Computed values

Crystal	Space group	Case	Theory	Remark	Result	measured
Bi1 O6 Sc3	R$\bar{3}$	on the lattice of YSc3O6	DFT-HSE06	-	computed minimum vertical band gap 4.112 eV; median energy of optical excitations 8.899 eV	-
C$_6$H$_2$Cl$_2$O$_4$	P2$_1$/c	at 3 GPa	HSE06+D3(BJ)	-	computed minimum vertical band gap 1.832 eV; hole effective mass m$_h$* harmonically averaged over directions 2.339 m0	-
CsMnSb	P4/nmm	-	DD-r2SCANH	-	computed minimum vertical band gap 1.466 eV; largest local magnetic moment (spin contribution) 4.236 μB	ordered moment 4.31 μB (for Mn, at 10 K, by neutron diffraction)
Cu2 Ge1 S1 Te3 Zn1	Cm	-2.4% biaxial strain in the (001) plane	DFT-HSE06	doubtful	computed minimum vertical band gap 0.672 eV	-
Na3LaCl6	R3	-	r2SCAN0	-	computed minimum vertical band gap 7.923 eV	-
Cs1 H4 Pt1 Rb1	I$\bar{4}$m2	-	rVV10	-	computed minimum vertical band gap 2.377 eV	-
ZrTeFI	R3m	on the lattice of ZrTeHI	HSE06+D3(BJ)	-	computed minimum vertical band gap 0.517 eV; hole effective mass m$_h$* harmonically averaged over directions 0.460 m0	-
O6 Sn1 Y2 Zn1	C2/m	-	r2SCANh	-	computed minimum vertical band gap 4.292 eV	-